In experiments on Cs2ZrBr6 (Fm-3m), the formation enthalpy is -1.917 eV/atom (298 K). PET-OMat-S (machine-learned potential) predicts that vacancy-ordered double perovskite Cs2ZrBr6 in Fm-3m has a formation enthalpy of -1.84 eV per atom.
As measured, PbZr0.5Ti0.5O3 (alloy) has a bulk modulus of 76 GPa (ceramic, sample possibly porous). GGA-PBEsol predicts that Pb2ZrTiO6 in Cm has a bulk modulus B_0 of 117 GPa.
TASK predicts that Al7P2As2Sb3 in R3m has a m_e* of 0.35 m_0.
HISS+SOC predicts that In4P3Sb in Pmm2, no. 25 (remark: doubtful) has a directionally averaged hole effective mass (harmonic mean) of 0.167 m_0.
HSE gives NbFe4Au in F-43m, no. 216 a formation enthalpy of -0.02 eV per atom.
WC gives LaPtSn in P-6m2, no. 187 (-1.2% isotropic strain within the (11-20) plane) a DOS within ~0.2 eV of E_F of 0.525 states/eV per atom and a ⟨v_F⟩ of 4.294 10⁵ m/s.
GGA-PBEsol predicts that Sr2MnSnO6 in I4/m, no. 87 (+2.4% isotropic strain within the (001) plane) has a largest on-site spin moment of 2.503 μ_B, an E_strained − E_unstrained of 12.49 meV atom⁻¹ and an average in-plane normal stress (+ tensile, − compressive) of 6.741 GPa.
r²SCAN gives KNaSn2Br6 in R3, no. 146 a D_calc of 3.506 g cm⁻³, a mean distance to the closest neighbouring atom of 2.843 Å, an a of 7.923 Å, a lattice parameter c of 20.36 Å and an average distance between Sn and its 6 nearest neighbours of 3.058 Å.
r²SCAN gives ZnCd3As4O14 in C2, no. 5 an average distance between Zn and its 5 nearest neighbours of 2.109 Å and an average distance between Cd and its 5 nearest neighbours of 2.283 Å.
HSE gives HfZrRe4 in F-43m a theoretical band gap E_g of 0.00 eV.
As measured, Ni2SiO4 (Fd-3m) has a highest zone-centre phonon of 848 cm⁻¹ (Raman). GGA-PBEsol predicts that gamma-Ni2SiO4 (remark: without LO-TO splitting) has an ω_max(Γ) of 793 cm⁻¹.
r²SCAN predicts that YHOSe in P2_1/m, no. 11 has a lowest zone-centre optic mode frequency (negative when imaginary) of 96.14 cm⁻¹, a mean clamped-ion dielectric constant of 4.994 and a long-wavelength refractive index n_∞ averaged over polarisation directions of 2.235.
LDA gives Zn3ScS4 in Cmmm a DOS within ~0.2 eV of E_F of 0.358 states/eV per atom.
HSE gives BaFeCoP2 in I-4m2, no. 119 a bulk modulus B_0 of 103 GPa.
In the lab, CaO (Fm-3m) shows a band gap of 7.0 eV. HSEsol gives lime (CaO) a theoretical band gap E_g of 5.20 eV.
mTASK gives Sr6SbAs2Br3 in C2/m (remark: doubtful) a m_e* of 0.48 m_0.
HSE predicts that AgGa3As2Te2 in P-4m2, no. 115 (remark: without LO-TO splitting) has an ω_max(Γ) of 262 cm⁻¹.
Measurements on PtAs2 (Pa-3) find a volume of 17.71 Å³/atom (diffraction). PET-MAD-S 1.6 (machine-learned potential) gives sperrylite (PtAs2) a mean atomic volume of 18.2 Å3/atom.
r2SCAN+rVV10+SOC gives GeAs2Te4 in R-3m, no. 166 (+1.2% isotropic strain within the (0001) plane) an E_strained − E_unstrained of 2.347 meV atom⁻¹ and an average in-plane normal stress (+ tensile, − compressive) of 1.108 GPa.
PET-OMAD-S+D3(BJ) (machine-learned potential) predicts that GaAl4As5 in R3m, no. 160 has an isotropic shear modulus μ (Hill approximation) of 36.77 GPa, a Young's modulus E in the Hill approximation of 94.21 GPa, a ν_VRH of 0.281, a hardness (Vickers, empirical estimate) of 5.552 GPa, a longitudinal sound velocity v_l (polycrystalline) of 5.407 km s⁻¹ and a transverse sound velocity v_t of the polycrystalline aggregate of 2.984 km s⁻¹.
r²SCAN gives Pt6CdAg3 in Pm, no. 6 (+2.25% isotropic strain within the (010) plane) (remark: doubtful) an E_strained − E_unstrained of 15.73 meV atom⁻¹.
GGA-PBEsol predicts that zincblende SiGe (+1% isotropic strain within the (110) plane) has an E_strained − E_unstrained of 2.420 meV atom⁻¹ and an average in-plane normal stress (+ tensile, − compressive) of 1.808 GPa.
PET-MAD-S 1.6 (machine-learned potential) gives chalcopyrite ZnSnAs2 (remark: without LO-TO splitting) an ω_max(Γ) of 236 cm⁻¹.
rVV10 gives AsSeBr in P21/m a lowest zone-centre optic mode frequency (negative when imaginary) of 62.58 cm⁻¹.
HSE predicts that W4SiC2P in P-6m2, no. 187 (using the Nb4SiC2P cell parameters) has a theoretical band gap E_g of 0.00 eV.
GGA-PBEsol gives Co2FeSi in Fm-3m (+1.5% biaxial strain in the (001) plane) a lowest zone-centre optic mode frequency (negative when imaginary) of 206.7 cm⁻¹.
GGA-PBEsol gives LiTlZrF6 in P312, no. 149 a directionally averaged hole effective mass (harmonic mean) of 1.358 m_0, an isotropic shear modulus μ (Hill approximation) of 10.67 GPa, a Young's modulus E in the Hill approximation of 28.28 GPa, a second-order elastic constant C11 of 47.16 GPa and a second-order elastic constant C12 of 22.97 GPa.
r2SCAN+D3(BJ)-ATM gives BaAgBSe3 in C2/m (at 6 GPa) a mean atomic volume of 22.4 Å3/atom.
r²SCAN predicts that LaBiO2Br2 in P4mm (on the lattice of LaBiO2Cl2) has a theoretical band gap E_g of 2.70 eV.
r2SCAN+D3(BJ) gives Zr4P2Se3S in Pm, no. 6 (-1.5% axial strain in the [100] direction) an E_strained − E_unstrained of 2.244 meV atom⁻¹ and an axial stress under uniaxial loading (tensile positive) of -2.198 GPa.
r²SCAN predicts that Ga3P2As in Pmn2_1, no. 31 has a theoretical E_g^dir of 1.681 eV.
r²SCAN predicts that CsZn4BiAs2 in P4/mmm, no. 123 has an a of 4.267 Å, a lattice parameter c of 11.15 Å, a D_calc of 6.157 g cm⁻³, a mean distance to the closest neighbouring atom of 2.723 Å, a minimum distance from Cs to its nearest neighbors of 3.822 Å and a maximum first-shell bond length around cesium of 4.267 Å.